Simulation summary

monoclinic Ga2HfO3 (P2_1/c); r²SCAN; theoretical density 6.95 g/cc; signed distance to the hull of all other phases (positive above) 102 meV per atom; cohesive energy (E_coh) 5.82 eV/atom; Fermi-level density of states 0.05 per eV per atom
Ga2TeSe (R3m); HSE06; calculated E_g^dir 1.20 eV; vs experiment: GaTe0.5Se0.5 (alloy, monoclinic, C2/m): band gap = 1.8 eV (nanostructure, photoluminescence)
Y2ZrNi3Si3 (P-6m2); r²SCAN; formation energy per atom -0.84 eV/atom
cubic Zr4MnRuO (F-43m); r²SCAN; net spin moment 0.00 μB/atom
hexagonal MnRhSi (P-62m); r²SCAN; atomic volume 13.8 Å³/atom
monoclinic Y6O8(O2) (C2/m); r²SCAN; formation energy per atom -3.59 eV/atom
Mn3RuSi4 (R3); r²SCAN; theoretical density 6.38 g/cc; signed distance to the hull of all other phases (positive above) 25 meV per atom; cohesive energy (E_coh) 4.75 eV/atom; Fermi-level density of states 0.29 per eV per atom
triclinic Sc2S5 (P-1); r²SCAN+rVV10; formation energy per atom -1.41 eV/atom
triclinic AgMn(SeO4)2 (P-1); HSE06; calculated E_g^dir 2.55 eV; theoretical density 4.31 g/cc; signed distance to the hull of all other phases (positive above) 5 meV per atom
monoclinic Sc3AsSe6 (C2/m); r²SCAN+rVV10; theoretical density 4.64 g/cc; signed distance to the hull of all other phases (positive above) 72 meV per atom; cohesive energy (E_coh) 4.64 eV/atom
trigonal NiScGa2S5 (P3m1), double counting: fixed, bands: pbesol, kelvin: 600; PBEsol+DMFT at 600 K with a fixed double counting; relative DMFT spectral weight of the magnetic ions at the poorer gap edge (taken as 0 for no gap or a gap set by a wide band) 0.00 %
tetragonal In2Sn (I4/mmm), NSP calculation; r²SCAN; theoretical density 7.22 g/cc; cohesive energy (E_coh) 2.61 eV/atom; Fermi-level density of states 0.437 per eV per atom
Cr2O(SO4)2 (C2/c); r²SCAN+U; theoretical density 3.44 g/cc; signed distance to the hull of all other phases (positive above) 171 meV per atom
trigonal Co3TiS5 (P-3m1); r²SCAN+rVV10 (remark: the magnetic order is undecided); maximum atomic magnetic moment μ_max 1.96 μ_B; saturation magnetization 0.01 T; modulus of the electron spin polarization P(E_F) 10 %
cubic IrAl2 (Fm-3m), (110) surface; r²SCAN; specific surface energy 1.58 J/m^2
orthorhombic Co2IrO4 (Pmn2_1); r²SCAN+U; net spin moment 0.00 μB/atom
Y2ZnNiSe5 (P63/mmc); r²SCAN+rVV10; atomic volume 23.1 Å³/atom
Sr2Ga3Si4 (C2/m); r²SCAN; atomic volume 22.7 Å³/atom
monoclinic CoIn2Te4 (Cm); r²SCAN (remark: the magnetic order is undecided); net spin moment 0.14 μB/atom
orthorhombic Pb3TiO6 (Cmc2_1); HSE06; calculated energy band gap 1.96 eV
Be2AlPN4 (I-42m); r²SCANh; formation energy per atom -1.31 eV/atom
Mo2MnRu3Zn2 (Pn-3m), double counting: fixed, bands: pbesol, kelvin: 600; PBEsol+DMFT at 600 K with a fixed double counting, paramagnetic; DMFT spectral gap in the paramagnetic state 0.0 eV; mass enhancement m*/m from DFT+DMFT 2.46; Sommerfeld parameter γ per f.u. in dynamical mean-field theory (DMFT) 37.6 mJ/(mol K²); maximum single-axis long-lived local moment of the paramagnetic phase from DMFT 1.64 μ_B; largest equal-time local moment ⟨m_z²⟩^(1/2) from dynamical mean-field theory (DMFT) 2.56 μ_B
monoclinic Zn2As2O7 (zinc pyroarsenate) (C2/m); AFQMC on the volume (with the RPA's size correction and r²SCAN's curve); B_0 (AFQMC) 116 GPa; AFQMC equilibrium volume 11.90 Å³/atom; vs experiment: Zn2As2O7 (C2/c): volume = 12.13 Å³/atom (240 K, diffraction)
tetragonal Cu2Sn3SiN4 (P-42_1m); r²SCAN+rVV10; theoretical density 5.21 g/cc; signed distance to the hull of all other phases (positive above) 119 meV per atom; cohesive energy (E_coh) 4.48 eV/atom; Fermi-level density of states 0.19 per eV per atom
Nd2Zr3N3 (P4/nmm); r²SCAN; atomic volume 17.1 Å³/atom
trigonal In3Ti2N5 (P-3); r²SCAN; formation energy per atom -0.76 eV/atom
monoclinic Ba3RhAs3 (C2/m); r²SCAN; atomic volume 30.3 Å³/atom
tetragonal NbFe4Si2 (P4_2/mnm), double counting: fixed, bands: r2scan, kelvin: 600; r²SCAN+DMFT at 600 K with a fixed double counting; relative DMFT spectral weight of the magnetic ions at the poorer gap edge (taken as 0 for no gap or a gap set by a wide band) 0.00 %
monoclinic Co2Sb2Se5 (P2_1/m); r²SCAN+rVV10; atomic volume 24.6 Å³/atom
monoclinic Ca2SnS4 (C2/m), (100) surface; r²SCAN+rVV10; ionization energy 5.67 eV
monoclinic Ba2Ni2TeIO12 (C2); r²SCAN+U; formation energy per atom -1.46 eV/atom
ZrIn2 (I41/amd); r²SCAN; atomic volume 22.1 Å³/atom